{"formula": "C14 HfAl2", "sg": "P63/mmc", "xc": "PBE+D3", "volume [Å3/atom]": 16.8}
{"formula": "cubic boron phosphide", "xc": "BLYP", "volume [Å3/atom]": 12.1, "lab value": "volume 11.68 Å³/atom (diffraction)"}
{"formula": "zinc tungstate", "sg": "P2/c", "xc": "RPBE", "remark": "it relaxed far from the starting structure", "volume [Å3/atom]": 14.9, "lab value": "volume 11.03 Å³/atom (diffraction)"}
{"formula": "TmZn", "sg": "Pm-3m", "xc": "MS2", "volume [Å3/atom]": 20.7, "lab value": "volume 21.70 Å³/atom (diffraction)"}